Simulation summary

We ran DFT (PBEsol) on a B1-MgO/B1-CaO (110) superlattice (1 and 1 cation planes in turn, stress-free, space group P4/mmm, pseudocubic axes a ≤ b, single domain at 0 K and fixed strain) (remark: not checked against measurements; r2SCAN+rVV10 misses the rise in permittivity seen in real (Be,Mg)O films) and found that its directionally averaged static relative permittivity ε$_{r}$ is 37.5, its static dielectric constant perpendicular to the layers is 34.2, its static k-value in the a direction is 34.2, its b-axis static dielectric constant is 34.2 and its static k value in the c direction is 44.0. When the reaction O-H* + MoO2Br2 → O-MoO2Br* + HBr at a full inhibitor layer of acetic acid (bound by AcOH + OH* → C2H3O2* + H2O; 5.4 per nm²) on non-crystalline Al$_{2}$O$_{3}$ with 7.2 surface OH groups per square nanometer (cell footprint 1.11 nm²) is calculated with rev-vdW-DF2//r2SCAN+rVV10 (remark: not checked against measurements; one patch of a glass that a learned potential made; the reference layer relaxed to a lower form; the slab has a lower form), the transition-state level, with the zero of energy at the separated reactants is 1.08 eV, the transition-state energy relative to the adsorbed state is 1.78 eV, the change in transition-state energy on inhibition, inhibited minus uninhibited, most favourable site on each surface is 1.84 eV and the overall energy change of reaction from isolated reactants to isolated products is 1.18 eV. We ran HSE06 hybrid DFT on a Ru atom occupying a Zr lattice site in polar orthorhombic zirconium dioxide (remark: a charge may not be stable; the carriers may be the host's own) and found that its highest stable defect charge state is 3 e. We ran ωB97M-V/SMD//B3LYP-D4 on the first transition state in the aqueous cleavage of the Si-O bond of Si(OSi(OH)3)2F-OSi(OH)3 (a cluster model of SiO2) by H3PO4 (3 further explicit waters, etchant at 1 mol/L, associative path; at this point: Si-O forms) and found that its Wiberg index of the scissile Si–O bond to the leaving group is 0.73, its intrinsic atomic orbital partial charge on the central silicon atom is 1.98 e, its leaving-oxygen IAO charge is -1.01 e and its Wiberg bond index (WBI) for the incipient Si–O bond is 0.19. We ran r2SCAN meta-GGA on an O atom (bonded to 4 Zn; 2.43 Å from the defect) at an O vacancy (charge 0; the missing O was bonded to 1 In, 1 Ga and 2 Zn; nearest metals Ga at 1.5 Å, Zn at 1.5 Å, Zn at 2.3 Å, In at 2.7 Å and Ga at 3.4 Å) in a-InGaZnO (In:Ga:Zn = 1:3:2) (remark: not checked against measurements; a learned potential made the glass; with the core hole its sign may differ) and found that its initial-state O 1s core-level shift (CLS) from the mean O binding energy in the defect-free film is -0.29 eV and its change in the atom's initial-state O 1s binding energy on introducing the defect is 0.37 eV. We ran rev-vdW-DF2 on Ga in place of one Si atom 3.5 Å below the Ni-terminated δ-Ni2Si(100) surface (axes b < a < c) and found that its z(Ga) − z(top atoms of clean surface) is -3.56 Å, its off-center displacement of Ga is 0.05 Å, its distance between Ga and the closest Ni atom is 2.35 Å, its AIM atomic charge q_Ga is 0.37 e and its maximum displacement of the host atoms is 0.08 Å. We ran r2SCAN meta-GGA on an Au atom occupying a Si lattice site in 4H-silicon carbide (space group No. 186) (at a hexagonal (h) Si lattice site, total spin moment 2 μB in the +1 charge state and 3 μB in the 0 charge state) (remark: this method missed its lab check) and found that its (+1/0) charge transition level above the VBM is 0.27 eV and its (+1/0) charge transition level below the CBM is 2.34 eV. We ran r2SCAN meta-GGA on an O atom (bonded to 1 In and 3 Zn; 3.72 Å from the defect) at interstitial H (charge -1; as a hydroxyl; nearest metals Zn at 2.3 Å, Zn at 2.5 Å, Ga at 2.6 Å, Zn at 2.6 Å and Ga at 2.7 Å) in non-crystalline InGaZnO$_{4}$ (remark: not checked against measurements; a learned potential made the glass; metals trap two of the electrons, and in HSE06 such forms are almost never as stable as charge +1; without the cell's charged background, about 0.2 eV higher per unit of positive charge; with the core hole its sign may differ) and found that its initial-state O 1s core-level shift (CLS) from the mean O binding energy in the defect-free film is -0.04 eV and its change in the atom's initial-state O 1s binding energy on introducing the defect is -0.24 eV. We ran r2SCAN+rVV10 on the etch step (*O)SiF3 + HCl(g) → *OH + SiClF3(g) (HCl breaking the last Si-O back bond; once the site has reacted with 2 HF) on α-cristobalite SiO2(101) with 4.9 F per nm² (1.63 nm² cell) and found that its slab HOMO energy vs. vacuum before the reaction step is -9.17 eV, its lowest unoccupied level of the slab relative to the vacuum level before reaction is -2.26 eV and its dipole change Δμ per cell along the outward surface normal (TS minus starting surface) is -0.65 e Å. When Zn$_{2}$Sr (space group No. 74) (r2SCAN cell and atomic positions, with b > c > a) is calculated with LAK, the ballistic-limit conductance per cross-sectional area, current crossing the (001) plane is 0.377 ×10¹⁵ S/m², the ballistic-limit conductance per cross-sectional area, current crossing the (100) plane is 0.374 ×10¹⁵ S/m², the ballistic-limit conductance per cross-sectional area, current crossing the (010) plane is 0.389 ×10¹⁵ S/m², the ballistic-limit conductance per cross-sectional area, current crossing the (110) plane is 0.377 ×10¹⁵ S/m², the ballistic-limit conductance per cross-sectional area, current crossing the (101) plane is 0.382 ×10¹⁵ S/m² and the ballistic-limit conductance per cross-sectional area, current crossing the (011) plane is 0.382 ×10¹⁵ S/m². When the gas-phase dissociation TeH(tBu) → Te(tBu) + H is calculated with B2GP-PLYP-D3(BJ)//ωB97X-D3(BJ) (remark: not checked against measurements), the ΔE$_{diss}$(0 K) is 2.64 eV. We ran DLPNO-CCSD(T)/CBS//B3LYP-D4 plus ωB97M-V/SMD solvation on Si-Ge bond breaking by F⁻(aq) in SiGe modeled as a SiHF$_{2}$-GeH$_{3}$ cluster (with 3 extra explicit water molecules and 1 M etchant, via an associative route) (remark: this method missed its lab check; no saddle was found, so a constrained structure stands in for it; in ωB97M-V/SMD it lies below a neighboring minimum, so is no barrier from that side) and found that its ΔG‡(TS1) vs. separated reactants (Si–F formation, 25 °C) is 29.7 kJ/mol. We ran r2SCAN meta-GGA on PdSrSi (space group No. 198) and found that its lattice parameter a is 6.527 Å. Experiment gives it a = 6.5 Å. We ran r2SCAN meta-GGA on interstitial H in monoclinic HfO2 (space group P21/c) (charge +1) (remark: such values missed their lab check) and found that its initial-state ΔBE(O 1s) vs. defect-free crystal (single atom at r = 2.9 Å from defect center) is 0.19 eV, its initial-state ΔBE(O 1s) vs. defect-free crystal (single atom at r = 3.1 Å from defect center) is 0.15 eV, its initial-state ΔBE(O 1s) vs. defect-free crystal (single atom at r = 3.7 Å from defect center) is 0.33 eV, its initial-state ΔBE(O 1s) vs. defect-free crystal (single atom at r = 4.2 Å from defect center) is 0.34 eV and its initial-state ΔBE(O 1s) vs. defect-free crystal (single atom at r = 4.6 Å from defect center) is 0.35 eV. We ran rev-vdW-DF2//r2SCAN+rVV10 on the reaction HCl(g) → HCl(surface, split or whole) on β-Si$_{3}$N$_{4}$(0001) (6.0 NH$_{2}$ nm⁻², 6.0 NH nm⁻²) covered with 4.0 nm⁻² of adsorbed HCl (simulation cell with a 1.50 nm² cross-section parallel to the surface) (remark: not checked against measurements) and found that its mean energy of reaction for building up this coverage from zero is -1.03 eV and its average reaction energy from 2.7 per nm² to this coverage is -0.82 eV. When the reaction Si-CH3 + CH3OH → Si-OCH3 + CH4 of one molecule with one Si-CH3 bond in methylated silica glass (SiCOH) with three Si atoms for every two methyl groups (simulation cell Si$_{27}$C$_{18}$O$_{45}$H$_{54}$) (representative scissile bond of 1.83 Å, attacked Si center bearing 3 O and 1 C, departing C bearing 3 H and 1 Si, angled 109°, 111° and 112° from that bond) is calculated with transition-state theory on r2SCAN+rVV10 (remark: not checked against measurements; the glass is a bond-switching model; no tunnelling or back reaction), the log₁₀ A (pre-exponential factor A in s⁻¹, with zero-point correction, 900 °C) is 12.9.